Simulation summary

formula, symmetry, system, experiment, method, remark, result
B1 Co18 Ge17(010), Cm, -, -, RPBE, "on the Ge11B side of (010), O next to B, H to Ge", dissociation barrier of adsorbed H2O (RPBE) 0.10 eV; RPBE transition-state energy for H2O dissociation -0.30 eV; DFT-RPBE energy of side-by-side H2O dissociation products -1.40 eV
Hg2ZnTe3, Cc, -, -, r2SCAN+rVV10, -, shear modulus 17 GPa; tensile modulus 44 GPa
melilite-type Ba2MgGe2O7, -, -, -, HSE06, -, "calculated smallest direct band-gap energy Eg,dir 5.69 eV"
Ge4 Lu7 O20 Rh1, P1, -, -, r²SCAN, -, heat of formation -2.87 eV atom⁻¹
Al2 Se5 Zn2, Cmc21, As on the Se site, -, "the study of a defect (r2SCAN, against HSE06's band edges, with one trapped carrier's self-interaction removed)", -, defect formation enthalpy at mid-gap EF under the growth conditions most favourable to the defect 0.23 eV
N4 O12 Ti1(10-1), P21/c, -, -, r2SCAN+rVV10, -, surface formation energy 0.16 J/m2
Cr2 Fe2 O9(111), C2/c, -, -, r2SCAN+U+rVV10, -, surface formation energy 0.33 J/m2
Ag4 In2 Mg13 Pb1 Te20(100), I-4, -, -, r2SCAN+rVV10, -, surface formation energy 0.56 J/m2
Er1 Ni1 Sc1(102), Pnma, spin polarization neglected, -, r²SCAN, -, surface formation energy 1.36 J/m2
Fe2 Pt1(110), I4/mmm, slab: large, -, r²SCAN, -, fluorine adsorption energy calculated with the r²SCAN functional -1.19 eV
Sc2Hf2Hg2InB8, P3m1, -, -, r²SCAN, -, heat of formation -0.66 eV atom⁻¹
Hf2 Lu1 Os6(10-14), R-3m, -, -, r²SCAN, -, surface formation energy 2.72 J/m2
Ag2 Cl4 Pd1, Pbca, -, Ag2 Cl4 Pd1 (Cmce): volume 23.43 Å³/atom (diffraction), r2SCAN+rVV10, -, mean atomic volume 22.4 Å³ per atom
Ni6 Ru1 Zn1, I41/amd, -, -, r²SCAN, -, shear modulus 96 GPa; tensile modulus 250 GPa
Al7 Pa2 Ta4, R-3m, -, -, r²SCAN, -, heat of formation -0.30 eV atom⁻¹
K3Ca12Bi4Se3Br9, R32, -, -, HSE06, -, calculated E_gap 2.31 eV
Cu2 O10 Se3, P1, -, -, r2SCAN+U+rVV10, -, mean atomic volume 13.8 Å³ per atom
Co1 P1 W1(210), Pnma, spin polarization neglected, -, r2SCAN+rVV10, -, work function Φ 4.70 eV
Mg2 N2 O1 Sr2, R-3m, -, -, r²SCAN, -, density 4.20 g/cm³; decomposition energy (negative if stable) 0 meV/atom; cohesion energy 4.25 eV atom⁻¹
rhombohedral GeTe, -, -, optical gap 0.5 eV, HSE06, -, calculated E_gap 0.80 eV
K2 O2 Zn1(110), I4/mmm, -, -, r²SCAN, "on (110), C next to K and Zn, H to K, O and Zn", CH4 dissociation barrier starting from the gas-phase molecule at the r2SCAN level 1.28 eV; r²SCAN barrier height ΔE‡ for dissociating adsorbed CH4 1.39 eV; CH4 dissociation TS energy (r2SCAN) 1.28 eV
Mo1 O6 Y3, R-3, -, -, r2SCAN+U, -, mean atomic volume 14.2 Å³ per atom
ZnInSbTe, Pmn21, -, -, r2SCAN+rVV10, -, heat of formation -0.33 eV atom⁻¹
KTaO3, Pm-3m, -, band gap 3.5 eV (perovskite), an optimally tuned hybrid with spin-orbit coupling, -, calculated E_gap 3.94 eV
As7 Mo2 Os1, I4/mmm, -, -, r2SCAN+rVV10, -, calculated E_gap 0.78 eV
Be2 Ga5 P5 Se2, Pmn21, -, -, "HSE06 with spin-orbit coupling where it matters, averaged at 300 K, over all directions", -, ⟨mh*⟩ (HSE06) 0.38 m_0
Pt1 Zn2, Cmmm, -, -, r2SCAN+rVV10, -, magnetization M 0.00 μB/atom
As3 Ge1 Na1 Si2, C2/m, -, -, r2SCAN+rVV10, -, heat of formation -0.22 eV atom⁻¹
As1 Bi1 O5, Cc, -, -, r2SCAN+rVV10, -, magnetization M 0.00 μB/atom
Be1 Cu2 Ge1 S4, Pmn21, -, -, HSE06, -, "calculated smallest direct band-gap energy Eg,dir 1.99 eV; calculated energy gap including spin-orbit interaction 1.90 eV; density 4.03 g/cm³; decomposition energy (negative if stable) 7 meV/atom"
W3Tc, Cmmm, -, -, r²SCAN, -, mean atomic volume 15.5 Å³ per atom
Ta, Im-3m, (310) surface, "Ta (bcc, Im-3m): mean surface energy 2.9 J/m² (best value, extrapolated to 0 K)", r²SCAN, -, surface formation energy 2.75 J/m2